Computed values

NbWS2Se2 [P-6m2, No. 187] by PBE+D3(BJ) => volume 19.2 Å³/atom
Al3NSb2 [P3m1], -3.6% biaxial strain in the (0001) plane, other dimensions held by r2SCAN+rVV10 => calculated band gap 0.00 eV
Sr2ScReO6 [Fm-3m, No. 225], +1.5% biaxial strain parallel to (001) by PBEsol => density of states within about 0.2 eV of the Fermi level 0.430 states/eV per atom, energy relative to the unstrained cell 6.169 meV/atom, mean in-plane stress, positive in tension 5.244 GPa
ordered Mo0.5W0.5O3 [P4/mmm, No. 123], +0.5% biaxial strain parallel to (001) by PBEsol => lowest optical phonon at the zone centre (negative if imaginary) -387.4 cm⁻¹
Ga2SiO5 [Pnnm, No. 58] by SevenNet-l3i5+D3(BJ) (machine-learned potential) => bulk modulus 128 GPa
In4Al2As3Sb3 [P3m1], +1.6% uniaxial strain along [11-20] by PBEsol => mean transverse strain -0.479 %
rhombohedral Sb, +2% biaxial strain parallel to (0001) by PBE => volume 32.4 Å³/atom; vs observed: unstrained Sb (R-3m): volume = 29.99 Å³/atom (78 K, diffraction)
MnFe2Ni3 [P4/mmm] by PET-OMat-S (machine-learned potential) (remark: without LO-TO splitting) => top optical phonon 276 cm-1
InBNP [Pmm2, No. 25] by HSE06 => calculated band gap 0.00 eV
BPS4 [I222, No. 23], +3.6% biaxial strain parallel to (001) by r2SCAN+D3(BJ) => calculated smallest direct gap 2.446 eV; vs observed: unstrained BPS4 (alloy, Ibam): band gap = 3.3 eV (UV-vis-NIR spectroscopy)
WMoSTe2Se [Pmn21] by MACE-MPA-0+D3(BJ) (machine-learned potential) => volume 21.8 Å³/atom
Li2SnF6 [P-31m, No. 162] by r²SCAN => volume 10.5 Å³/atom